Within PBEsol, AuAl3 (space group P6_3/mmc, no. 194) is found to have a volume of 17.6 Å³/atom.

Within PBEsol, CaMg2SbAs (space group P-3m1, no. 164) (m/n superlattice, m = 2, n = 2) (remark: doubtful) is found to have a static dielectric constant of 16.6.

Pt (space group Fm-3m) was studied in rSCAN, where its density of states within about 0.4 eV of the Fermi level equals 1.434 states/eV per atom.

Within MACE-MPA-0 (machine-learned potential), D022 titanium trialuminide (space group I4/mmm, no. 139) (under uniaxial strain of -1% in the [110] direction) is found to have a volume of 15.5 Å³/atom.

Within r2SCAN, TaNbMo2 (space group Fm-3m, no. 225) is found to have a resistivity at 300 K of 4.6 μΩ cm.

Within PBE, hcp sodium is found to have a resistivity times mean free path, ρλ (in the basal plane) of 13.93 10⁻¹⁶ Ω m², a resistivity times mean free path, ρλ (along c) of 13.87 10⁻¹⁶ Ω m² and an energy relative to the bcc structure of -0.29 meV/atom.

Ta2VNbC2 (space group P3m1, no. 156) was studied in MACE-MPA-0 (machine-learned potential), where its volume equals 13.3 Å³/atom.

Measurements on TiCd (P4/nmm) find a = 2.904, c = 8.954 Å (X-ray powder photographs). TiCd (space group P4/nmm) was studied in PBEsol, where its lattice constant a equals 2.864 Å, its lattice constant c equals 8.865 Å, its density equals 7.322 g/cm³, its mean distance to the nearest neighbour equals 2.837 Å, its shortest distance from Cd to its first shell of neighbours equals 2.864 Å and its longest distance from Cd to its first shell of neighbours equals 3.106 Å.

TaTiC (space group P3m1, no. 156) was studied in PET-OMat-S (machine-learned potential), where its formation energy equals -0.63 eV/atom.

antifluorite lithium selenide (under an applied pressure of 3 GPa) was studied in PW91, where its hole mass (harmonic mean over directions) equals 0.564 m_e.

ZrSiC2 (space group P3m1) (+1.2% uniaxial strain along [11-20]) was studied in PBEsol (remark: doubtful), where its electron effective mass equals 0.26 m_e.

When LiF (cubic, Fm-3m) at ambient pressure is measured, the Debye temperature is 735 K. When LiF (rock salt, Fm-3m) at ambient pressure is measured, the Poisson's ratio is 0.216 (295 K, adiabatic, Hill average from single-crystal constants, ultrasonic pulse), the longitudinal speed of sound is 7.144 km/s (295 K, adiabatic, Hill average from single-crystal constants, ultrasonic pulse) and the transverse speed of sound is 4.308 km/s (298 K, adiabatic, Hill average from single-crystal constants, ultrasonic pulse). Within PBEsol, LiF (space group Fm-3m) (at 20 GPa) is found to have a Poisson's ratio (Hill average) of 0.253, a longitudinal speed of sound in a polycrystal of 9.209 km/s, a transverse speed of sound in a polycrystal of 5.296 km/s and an elastic Debye temperature of 929.6 K.

Experiment gives CaF2 (Fm-3m) a volume of 13.59 Å³/atom (diffraction). fluorite calcium fluoride was studied in PBE, where its volume equals 14.0 Å³/atom.

Within PBEsol, AgCuSi (space group P6_3/mmc, no. 194) is found to have a lowest optical phonon at the zone centre (negative if imaginary) of -46.59 cm⁻¹.

Within PBEsol, TaPd2 (space group Immm, no. 71) is found to have a formation energy of -0.49 eV/atom.

As measured, AlAs (cubic, F-43m) has a formation enthalpy of -116.3 kJ/mol (298 K). WZ aluminum arsenide was studied in PBE, where its formation energy equals -0.48 eV/atom.